Pb<sub>5</sub>HgSe<sub>6</sub> (C2/m) (+0.75% biaxial strain in the (001) plane) was studied in HSE, where its calculated minimum direct band gap equals 1.259 eV, its energy relative to the unstrained structure equals 0.615 meV per atom and its mean in-plane normal stress in the tension-positive convention equals 0.486 GPa. Within evGW@r2SCAN, HP2-silicon disulfide is found to have a calculated minimum direct band gap of 4.526 eV. BeHg<sub>3</sub>S<sub>4</sub> (P-43m) (-1.2% biaxial strain in the (001) plane) was studied in M06-SX, where its calculated minimum direct band gap equals 1.711 eV. Within HSE, InGaS3 (P61) is found to have a calculated minimum direct band gap of 3.271 eV. Measurements on it find a band gap of 2.73 eV (imaging spectroscopic ellipsometry). Within GW (G₀W₀@r2SCAN), Y<sub>2</sub>SO<sub>6</sub> (I-42m) is found to have a calculated minimum direct band gap of 7.763 eV. Within evGW0@PBEsol, Y<sub>4</sub>Bi<sub>2</sub>Se<sub>9</sub> (P-1) is found to have a calculated minimum direct band gap of 2.761 eV. C6H4F8N2O6 (P-1) (+1.6% biaxial strain in the (100) plane, other dimensions held) was studied in AK13, where its calculated minimum direct band gap equals 4.673 eV. Within SCAN, Mg<sub>2</sub>OS (I-42d) is found to have a calculated minimum direct band gap of 3.379 eV.